Simulation summary

Heusler TiAlCo$_{2}$ / RPBE (remark: doubtful) / density of states N(E) averaged over approximately E$_{F}$ ± 0.4 eV: 0.498 states/eV per atom / spin polarization near E$_{F}$: 60.27 % / largest single-site spin moment (m$_{max}$): 0.645 Bohr magnetons [experiment: ordered moment = 0.35 μB (for Co)]
Hf4C3N (Pm-3m), Se substituting for C, 1 in 12 / WC (remark: doubtful: the k-mesh, or the interpolation on it, may be too coarse) / density of states N(E) averaged over approximately E$_{F}$ ± 0.4 eV: 0.198 states/eV per atom
MoTiSe$_{2}$Te$_{2}$ (P3m1, no. 156) / r2SCAN+rVV10 / density of states N(E) averaged over approximately E$_{F}$ ± 0.4 eV: 0.312 states/eV per atom
Pb$_{3}$Ge$_{2}$Si (P3m1, no. 156), neutral germanium antisite on the lead site (next to 1 Ge and 3 Si), 24 atoms/cell / DFT-PBE / density of states N(E) averaged over approximately E$_{F}$ ± 0.4 eV: 0.181 states/eV per atom
LiYHfZr (P3m1, no. 156) / rSCAN / density of states N(E) averaged over approximately E$_{F}$ ± 0.4 eV: 1.058 states/eV per atom
B2 NiGa (Pm$\bar{3}$m, no. 221) / r2SCAN+SOC / density of states N(E) averaged over approximately E$_{F}$ ± 0.4 eV: 0.433 states/eV per atom
NbMoSe4 (P-6m2) / DFT (LDA) / density of states N(E) averaged over approximately E$_{F}$ ± 0.4 eV: 0.404 states/eV per atom
NbWCN (Pmm2, no. 25), zirconium incorporated on the tungsten sublattice, biaxially strained by -4.5% in the ordered crystal's own (010) plane, 1 out of 8 / DFT-PBE / density of states N(E) averaged over approximately E$_{F}$ ± 0.4 eV: 0.195 states/eV per atom
Pt4SSe3Te4 (P3m1), neutral Se-on-Pt antisite (site 1 of 4), 36-atom cell / DFT (LDA) / density of states N(E) averaged over approximately E$_{F}$ ± 0.4 eV: 0.361 states/eV per atom
Fe$_{3}$Co (Pmma, no. 51) / DFT-PBEsol (remark: doubtful) / density of states N(E) averaged over approximately E$_{F}$ ± 0.4 eV: 0.758 states/eV per atom
TaW (P2/m), V substituting for Ta (next to 2 Ta and 6 W), 1 in 16 / DFT-r2SCAN / density of states N(E) averaged over approximately E$_{F}$ ± 0.4 eV: 0.745 states/eV per atom
Ca6BiSiN2 (Fm-3m) / r2SCAN+rVV10 / density of states N(E) averaged over approximately E$_{F}$ ± 0.4 eV: 0.510 states/eV per atom
NbSSe (P$\bar{3}$m1, no. 164), chlorine incorporated on the selenium sublattice, site fraction 1/8 / DFT-PBE / density of states N(E) averaged over approximately E$_{F}$ ± 0.4 eV: 0.607 states/eV per atom
δ-NbNi$_{3}$ / DFT-PBEsol / density of states N(E) averaged over approximately E$_{F}$ ± 0.4 eV: 0.661 states/eV per atom
HfTiBN (R3m) / DFT-PBE / density of states N(E) averaged over approximately E$_{F}$ ± 0.4 eV: 0.247 states/eV per atom
Si5Ge3 (P1) / GFN1-xTB (tight binding) / density of states N(E) averaged over approximately E$_{F}$ ± 0.4 eV: 0.172 states/eV per atom / ΔE$_{mix}$ vs. Ia$\bar{3}$ Si and Ia$\bar{3}$ Ge: -79.20 meV/atom
Hf$_{4}$ZrTiN$_{6}$ (Cm, no. 8), niobium incorporated on the hafnium sublattice (site 1 of 4), 25% Nb doping / DFT-PBEsol / density of states N(E) averaged over approximately E$_{F}$ ± 0.4 eV: 0.339 states/eV per atom
ReFe$_{3}$ (P6$_{3}$/mmc, no. 194), cadmium incorporated on the rhenium sublattice, 25% Cd doping / DFT-r2SCAN (remark: doubtful) / density of states N(E) averaged over approximately E$_{F}$ ± 0.4 eV: 0.913 states/eV per atom / spin polarization near E$_{F}$: -16.05 % / total spin magnetic moment of the cell: 14.9 Bohr magnetons / largest single-site spin moment (m$_{max}$): 2.438 Bohr magnetons
HfZrSe$_{2}$Te$_{2}$ (P2/m, no. 10), sulfur incorporated on the tellurium sublattice, site fraction 1/8 / r2SCAN+D3(BJ) / density of states N(E) averaged over approximately E$_{F}$ ± 0.4 eV: 0.117 states/eV per atom
TaWMoP$_{3}$ (Pm, no. 6) / DFT-PBEsol / density of states N(E) averaged over approximately E$_{F}$ ± 0.4 eV: 0.401 states/eV per atom
PbSi$_{3}$C$_{3}$Sn (Pm, no. 6) / DFT-PBE / density of states N(E) averaged over approximately E$_{F}$ ± 0.4 eV: 0.247 states/eV per atom
GeSi$_{7}$ (R3, no. 146), aluminum incorporated on the silicon sublattice (site 1 of 3), biaxial ε$_{∥}$ = -1.5% in (0001) ({111} in cubic indices), 1/28 substitution / DFT-PBEsol / density of states N(E) averaged over approximately E$_{F}$ ± 0.4 eV: 0.148 states/eV per atom
rutile IrO$_{2}$, neutral native oxygen interstitial, 24 atoms/cell / PW91 / density of states N(E) averaged over approximately E$_{F}$ ± 0.4 eV: 0.466 states/eV per atom
TiNbSi$_{4}$ (Amm2, no. 38), neutral missing silicon atom (site 2 of 4), 30 atoms/cell / DFT-r2SCAN / density of states N(E) averaged over approximately E$_{F}$ ± 0.4 eV: 0.307 states/eV per atom